Simulation summary

Measurements on WO3 (P21/c) find a volume of 13.24 Å³/atom (diffraction). We ran r2SCAN on WO3 (Cmcm) and found that its volume is 14 Å³/atom.

Experimentally, TiNiSn (F-43m) has a highest zone-centre phonon of 255 cm⁻¹ (Raman spectroscopy). We ran rev-vdW-DF2 on half-Heusler TiNiSn (F-43m) (remark: without LO-TO splitting) and found that its top optical phonon is 242 cm-1.